Calculations on Rh4Si5 (P21/m) with revTPSS yield a mass density of 7.30 g/cm³ and a D(EF) of 0.14 per eV per atom. When it is measured, the density is 7.26 g/cm³ (monoclinic, X-ray density).
Calculations on Mn3GaAl2 (Cmmm) with r2SCAN meta-GGA yield a mass density of 5.72 g/cm³, an E_compound − E_competing phases of 0 meV per atom, a cohesive energy of the solid of 3.58 eV/atom and a D(EF) of 0.35 per eV per atom.
With r2SCAN meta-GGA, we obtain for SrMg9In3 (C2/m) a shear modulus of elasticity of 25 GPa and a Young's modulus of elasticity of 61 GPa.
With r2SCAN+rVV10, we obtain for Hf2AlSi2 (Immm) a bulk modulus B0 of 151 GPa.
With r2SCAN+rVV10, we obtain for the V_Se (q = 0) defect in InSiSe3 (R-3) a change in total cell magnetization due to one vacancy of 0.00 μB.
With r2SCAN meta-GGA, we obtain for the V_O (q = 0) defect in Ba4InSbO8 (Cmmm) (oxygen-rich environment) a defect formation enthalpy ΔHf of 4.21 eV.
Calculations on In4SnSe4 (Pa-3) with HSE06 hybrid DFT yield a calculated band gap of 1.72 eV. When it is measured, the band gap is 1.6 eV (powder, diffuse reflectance UV-visible spectroscopy).
With r2SCAN meta-GGA, we obtain for the (021) surface of SrGd2BeO5 (Pnma) an E_surf of 0.99 J m⁻².
Calculations on the (110) surface plane of Hg2CdZnS4 (I-4) with HSE06, as a correction to r2SCAN+rVV10 yield an ionization energy of the lowest-energy surface (HSE06) of 6.39 eV and an EA (HSE06) of 4.89 eV.
With r2SCAN+rVV10, we obtain for Cu2GaAlTe4 (I-4) (remark: no self-trapped carrier was found) a self-trapped hole (STH) binding energy of 0.00 eV.
With r2SCAN meta-GGA, we obtain for the (021) surface of MgSnAsP (Cc) (remark: may be polar) an E_surf of 0.76 J m⁻².
With r2SCAN meta-GGA, we obtain for the (20-1) surface plane of K4ReO4 (C2/m) an E_ads of OH (r2SCAN) of -1.46 eV, an E_ads of OOH (r2SCAN) of 1.57 eV and an adsorption energy of OH relative to that of OOH at the r²SCAN level of -3.032 eV.
Calculations on ottemannite Sn2S3 with HSE06+D3 yield a calculated smallest valence-to-conduction band separation at the same k-point of 1.11 eV, a calculated band gap including spin-orbit coupling of 1.05 eV, a mass density of 4.97 g/cm³ and an E_compound − E_competing phases of 2 meV per atom. Experiment gives it a band gap of 1.1 eV (single crystal, XPS and inverse photoemission) and a density of 4.806 g/cm³ (ottemannite, calculated from X-ray cell).
With r2SCAN meta-GGA, we obtain for Zr2TaSi2 (P4/mbm) a mass density of 7.91 g/cm³, an E_compound − E_competing phases of -12 meV per atom, a cohesive energy of the solid of 6.60 eV/atom and a D(EF) of 0.35 per eV per atom.
Calculations on the (102) surface of BaAu2Bi2 (P21/m) with r2SCAN+rVV10 yield an E_surf of 0.68 J m⁻².
With r2SCAN+U, we obtain for MgZnFe2Ti2(PO4)6 (R3) a volume per atom of 12.0 Å3/atom.
Calculations on LiHfGe (I4/mmm) with r2SCAN meta-GGA yield a ΔEf of -0.57 eV/atom.
Calculations on ZrTa2C3 (P-3m1) with r2SCAN meta-GGA yield a ΔEf of -0.82 eV/atom.
Calculations on YHfF7 (P21) with r2SCAN meta-GGA yield a calculated smallest valence-to-conduction band separation at the same k-point of 7.59 eV.
With r2SCAN meta-GGA, we obtain for MnFe14Rh (Cmmm) a volume per atom of 12.2 Å3/atom.
Calculations on CuCd2AlSe4 (I-4) with r2SCAN+rVV10 yield a mass density of 5.33 g/cm³, an E_compound − E_competing phases of 2 meV per atom and a cohesive energy of the solid of 3.40 eV/atom.
Calculations on the (103) surface plane of YTi2Ir2 (I4/mmm) with r2SCAN meta-GGA yield an E_surf of 1.82 J m⁻².
Calculations on CuCrO4 (Cmcm) with HSE06 hybrid DFT yield a maximum on-site magnetic moment of 0.76 μB, a magnetisation μ0M of 0.00 T and a ferromagnetic stabilization energy relative to the lowest competing magnetic order of -1 meV per magnetic atom.
Calculations on Sc3OsC4 (Immm) with r2SCAN meta-GGA yield a mass density of 6.72 g/cm³, an E_compound − E_competing phases of 1 meV per atom, a cohesive energy of the solid of 6.87 eV/atom and a D(EF) of 0.28 per eV per atom.
With an optimally tuned hybrid with spin-orbit coupling, we obtain for Zn4Te3Se (P-43m) a calculated band gap of 2.22 eV.
With a search for surface states (r2SCAN), we obtain for GaAlAsP (R3m) (remark: may differ on a face or cut of like energy) a semilocal-DFT surface bandgap of 1.34 eV.
Calculations on NiSn24Ge7Te32 (R3m) with r2SCAN+rVV10 yield a calculated band gap of 0.00 eV.
With r2SCAN+rVV10, we obtain for Ag3AsS4 (Pmn2_1) a splitting between the lowest and next conduction bands at the conduction band minimum of 0.71 eV, a minimum splitting between the top two valence bands near the VBM of 0.00 eV, a hole effective mass in the lightest direction of 0.79 m0, a largest principal effective mass of holes of 3.28 m0, a splitting between the spin-up and spin-down valence band maxima of 0.00 eV and a splitting between the top two valence bands at the VBM of 0.05 eV.
Calculations on the (20-1) surface plane of Th8MgC5 (C2/m) with RPBE yield a RPBE adsorption energy of O of -2.711 eV.
Calculations on AsSe2 (C2) with HSE06 hybrid DFT yield a calculated smallest valence-to-conduction band separation at the same k-point of 1.89 eV and a calculated band gap including spin-orbit coupling of 1.73 eV.
With HSE06 hybrid DFT, we obtain for BaNd2ZnO5 (I4/mcm) (remark: 4f levels left out) a calculated band gap of 4.51 eV.
Calculations on La3GaO6 (Cmc21) with r2SCAN meta-GGA (remark: without LO-TO splitting) yield a highest optical phonon frequency at Γ of 636 cm-1.